{"compound": "monoclinic Br5Na3Rb2", "space_group": "C2/m, monoclinic", "system": "+1% strain applied along the [001] axis", "method": "GGA-PBEsol", "theoretical smallest direct gap [eV]": 3.900}
{"compound": "trigonal PtSSe", "space_group": "P3m1, trigonal", "method": "LAK", "theoretical smallest direct gap [eV]": 0.887}
{"compound": "demicheleite-(Br) (bismuth sulfide bromide)", "method": "r2SCAN+D3(BJ)", "theoretical smallest direct gap [eV]": 2.371, "measured": "BiSBr (Pnma): smallest direct gap = 1.97 eV (nanostructure, diffuse reflectance)"}
{"compound": "tetragonal AlO6Pb2Ta", "space_group": "P4/mmm, tetragonal", "system": "at the lattice parameters of Pb2FeTaO6", "method": "LDA (VWN)", "theoretical smallest direct gap [eV]": 1.753}